Simulation summary

CsNiC2N2Br (I4/mmm, no. 139) by r²SCAN => unit-cell edge length a 7.125 Å, lattice constant c 11.54 Å
ZnSnF6 (R-3, no. 148), substitutional Ga on the Sn site, 1 in 4 by r²SCAN => unit-cell edge length a 5.079 Å, lattice constant c 13.74 Å, average distance from the dopant site to its 6 nearest neighbors 1.905 Å, ΔV_atom/V_atom -3.657 %
K2NaRhF6 (Fm-3m, no. 225) by HSE => unit-cell edge length a 8.404 Å, crystallographic density D_x 3.559 g/cm³, avg. NN distance r_NN 2.197 Å, shortest interatomic contact 1.970 Å [measured: a = 8.362 Å (powder, diffraction), density = 3.57 g/cm³ (elpasolite, powder)]
HfSn3S3Se5 (P3m1, no. 156) by rVV10 => unit-cell edge length a 3.828 Å, lattice constant c 24.13 Å
Pt4SSe4Te3 (Pm, no. 6) by r2SCAN+D3(BJ) => unit-cell edge length a 6.630 Å, b-axis length 3.842 Å, lattice constant c 10.33 Å, crystallographic density D_x 9.535 g/cm³, avg. NN distance r_NN 2.542 Å, angle between the a and c axes of the conventional cell 90.17 °
Ca3Ag3As2Sb (P31m, no. 157), substitutional Zn on the Ag site, 1 in 18 by r²SCAN => unit-cell edge length a 7.325 Å, lattice constant c 4.355 Å, average distance from the dopant site to its 12 nearest neighbors 3.174 Å, ΔV_atom/V_atom 0.070 %
BaAuGe (P6_3/mmc, no. 194), substitutional In on the Au site, 1 in 8 by r²SCAN => unit-cell edge length a 4.502 Å, lattice constant c 9.816 Å, average distance from the dopant site to its 3 nearest neighbors 2.640 Å, ΔV_atom/V_atom 1.800 %
Pt2CuAl (I4/mmm) by r²SCAN => unit-cell edge length a 4.006 Å, lattice constant c 6.858 Å, crystallographic density D_x 14.51 g/cm³, avg. NN distance r_NN 2.637 Å, shortest interatomic contact 2.637 Å